Simulation summary

At the PET-OMAD-S (machine-learned potential) level, Nb4V2CN5 (space group P3m1, #156) shows a cell volume per atom of 10 Å3/atom.
At the optB88-vdW level, Ti2Pd (space group Fmmm, #69) shows a cell volume per atom of 16 Å3/atom. When Ti2Pd (I4/mmm) is measured, the volume is 16.00 Å³/atom (diffraction).
At the HISS level, chalcopyrite CuGaSe2 shows a cell volume per atom of 22 Å3/atom. Experiment gives CuGaSe2 (I-42d) a volume of 21.76 Å³/atom (293 K, diffraction).
At the HSE06 level, ScRhCoCd (space group Imm2, #44) (remark: doubtful) shows a cell volume per atom of 17 Å3/atom.
According to LDA, RhSbO4 (space group Cmmm, #65) has a cell volume per atom of 11 Å3/atom.
According to HSE06, MgNi2Zn3 (space group P6/mmm) has a cell volume per atom of 14 Å3/atom.
At the AM05 level, Ba2SrCaS4 (space group P2/m, #10) shows a cell volume per atom of 28 Å3/atom.
According to PBEsol, HfS2 (space group Pbcn, #60) has a cell volume per atom of 21 Å3/atom.
At the r2SCAN level, β-Nb2C (space group P-31m, #162) shows a cell volume per atom of 14 Å3/atom.
According to MACE-MPA-0+D3(BJ) (machine-learned potential), La6IrO12 (space group R-3, #148) (uniaxial [0001] strain of +2.4%) has a cell volume per atom of 16 Å3/atom.
At the HSE06 level, Mg2SnZn2O5 (space group R3m, #160) shows a cell volume per atom of 13 Å3/atom.
According to PBEsol, BeCdSn2SbAs3 (space group Cm, #8) (biaxial ε_∥ = -2.4%, (001) plane) has a cell volume per atom of 25 Å3/atom.
According to r2SCAN, PdF3 (space group R-3c, #167) has a cell volume per atom of 13 Å3/atom. In experiments on PdF3 (R-3c), the volume is 12.78 Å³/atom (diffraction).
At the LDA level, SnGeO3 (space group R3, #146) shows a cell volume per atom of 14 Å3/atom.
At the PET-OMAD-S (machine-learned potential) level, RhF3 (space group R-3c, #167) shows a cell volume per atom of 12 Å3/atom. Experiment gives it a volume of 11.64 Å³/atom (diffraction).
According to PBEsol, KC2S2 (space group I4/mmm, #139) has a cell volume per atom of 24 Å3/atom.